First-principles data

Task: estimate the r2SCAN result for Al8PAs4Sb3 in R3m.
Answer: hole mass (harmonic mean over directions) 0.308 m_e

Q: What does HSE06 give for Ag3Cu3P2S8 in P1?
A: The energy of formation is -0.34 eV per atom.

When CO2 (Pa-3) at ambient pressure is measured, the volume is 14.82 Å³/atom (150 K, diffraction).
Task: estimate the r²SCAN+D4 result for carbon dioxide in Pnma (at 3 GPa).
Answer: volume 11.6 Å³ per atom

Task: estimate the CHGNet 0.3.0 (machine-learned potential) result for CuFe2IO6 in R3 (remark: not the ground state; without LO-TO splitting).
Answer: top optical phonon 661 cm⁻¹

Q: What does PBEsol give for Bi6O8S in R-3 (at 5 GPa)?
A: The lattice constant a is 6.574 Å, the lattice constant c is 19.16 Å, the density is 9.823 g/cm³, the mean distance to the nearest neighbour is 2.225 Å, the shortest distance from Bi to its first shell of neighbours is 2.151 Å and the change in volume is -8.405 %.

Task: estimate the PET-MAD-S 1.6 (machine-learned potential) result for LaTaP2 in R-3m.
Answer: bulk modulus 116 GPa

Q: What does rVV10 give for RePt2SSe5 in P3m1?
A: The volume is 21.4 Å³ per atom.

Q: What does HSE12s give for PbMg2Cl6 in P-31m ([1-100], [11-20] shear strain component = +1.12%)?
A: The onset of strong absorption (10 per μm) is 5.331 eV, the reflectance at 589 nm is 9.282 %, the refractive index at 589 nm is 1.876, the extinction coefficient at 589 nm is 0.000, the refractive index at 193 nm is 2.504 and the extinction coefficient at 193 nm is 0.858.

Q: What does HSE06 give for Ti5C2N3 in Immm (+1.5% isotropic strain within the (001) plane)?
A: The volume is 9.8 Å³ per atom.

Task: estimate the PBEsol result for HfZr3O8 in P-4m2.
Answer: lattice constant a 3.578 Å, lattice constant c 10.33 Å, density 7.285 g/cm³ and mean distance to the nearest neighbour 2.072 Å

Q: What does vdW-DF-C09 give for TaPt2Pd in Pmmn (-1.6% isotropic strain within the (001) plane)?
A: The calculated band gap is 0.00 eV.

Q: What does SCAN+rVV10 give for scandium niobate in C2/c?
A: The volume is 10.9 Å³ per atom.

Task: estimate the HSE06+D3(BJ) result for 3R-NbS2 in R3m.
Answer: density of states within about 0.2 eV of the Fermi level 0.691 states/eV per atom, mean Fermi velocity 3.035 10⁵ m/s, shear modulus (Hill average) 40.55 GPa, Young's modulus (Hill average) 100.6 GPa, elastic constant C11 213.5 GPa and elastic constant C12 69.41 GPa

Q: What does r2SCAN give for NiGaSe2 in P-4m2?
A: The calculated band gap is 0.00 eV.

Q: What does HSE06 give for TaW7 in I4/mmm?
A: The bulk modulus is 315 GPa.

Q: What does r2SCAN give for Cs3NaS4 in Immm?
A: The mean electron mass is 0.55 electron masses.

In experiments on unstrained CdAs2 (tetragonal, I4122), the band gap is 1.0 eV.
Q: What does HSE06 give for cadmium diarsenide in I4_122 (-1.6% isotropic strain within the (100) plane)?
A: The calculated band gap is 0.94 eV.

Task: estimate the SG4 result for Y2Cu2In in P4/mbm (uniaxial ε_[110] = +2.4%, ε_⊥ = 0).
Answer: density of states within about 0.2 eV of the Fermi level 0.785 states/eV per atom, energy relative to the unstrained cell 3.963 meV/atom and uniaxial stress, positive in tension 2.747 GPa

Task: estimate the r2SCAN result for cubic perovskite barium bismuthate (at 8 GPa).
Answer: reflectance at 589 nm 0.435 %, refractive index at 589 nm 0.926, extinction coefficient at 589 nm 0.104, refractive index at 193 nm 2.313 and extinction coefficient at 193 nm 0.782

When Na2CrO4 (Cmcm) is measured, the density is 2.723 g/cm³ (given as specific gravity).
Q: What does r2SCAN give for sodium chromate in R-3?
A: The lattice constant a is 14.79 Å, the lattice constant c is 9.931 Å, the density is 2.574 g/cm³, the mean distance to the nearest neighbour is 1.825 Å, the shortest distance from O to its first shell of neighbours is 1.636 Å and the longest distance from O to its first shell of neighbours is 1.650 Å.

Task: estimate the r²SCAN-L result for In3Al2Sb3As2 in Cm (-1% isotropic strain within the (001) plane).
Answer: calculated smallest direct gap 0.433 eV

Task: estimate the MACE-MPA-0 (machine-learned potential) result for BaPbO2 in P4/mmm.
Answer: lowest optical phonon at the zone centre (negative if imaginary) -260.6 cm⁻¹

Q: What does PBEsol give for Cu9InSn2 in P-6m2?
A: The volume is 14.8 Å³ per atom.

Q: What does r2SCAN give for CoAl6Ge2 in P-62m (42% unlike-species pairs, P-62m ordering)?
A: The volume is 16.3 Å³ per atom.

Task: estimate the PBEsol result for SrPtIn in Pnma.
Answer: volume 23.8 Å³ per atom

Task: estimate the LDA result for FePt6Ni in P4/mmm.
Answer: density of states within about 0.2 eV of the Fermi level 1.178 states/eV per atom and largest spin moment on one atom 2.983 μB

Task: estimate the SevenNet-0 (machine-learned potential) result for Pt5Ni7 in Cm.
Answer: bulk modulus 218 GPa

In the lab, C12H16CdN2O8 (C2/m) shows a volume of 9.86 Å³/atom (293 K, diffraction).
Q: What does r²SCAN+D3(BJ) give for C12H16CdN2O8 in C2/m?
A: The volume is 9.4 Å³ per atom.

Task: estimate the r2SCAN result for Sc9Al3N2 in P-3m1.
Answer: lattice constant a 6.259 Å, lattice constant c 7.684 Å, density 3.272 g/cm³, mean distance to the nearest neighbour 2.392 Å, shortest distance from Sc to its first shell of neighbours 2.186 Å and longest distance from Sc to its first shell of neighbours 2.204 Å

Q: What does PET-OMat-S (machine-learned potential) give for Lu3RhO in R-3c?
A: The shear modulus (Hill average) is 41.91 GPa, the Young's modulus (Hill average) is 110.6 GPa, the elastic constant C11 is 160.4 GPa, the elastic constant C12 is 94.04 GPa, the elastic constant C13 is 58.09 GPa and the elastic constant C33 is 175.9 GPa.

Q: What does PBEsol give for LaPd2Sb in Fm-3m?
A: The density of states within about 0.2 eV of the Fermi level is 0.368 states/eV per atom and the mean Fermi velocity is 5.318 10⁵ m/s.

Q: What does PBEsol give for Mn2Fe3Pt2Ni in Pmm2 (at 9 GPa) (remark: not the ground state; doubtful: it relaxed to a cell whose proportions differ from the given one's by over 8%)?
A: The density of states within about 0.2 eV of the Fermi level is 1.024 states/eV per atom, the spin polarisation near the Fermi level is 13.40 % and the largest spin moment on one atom is 2.068 μB.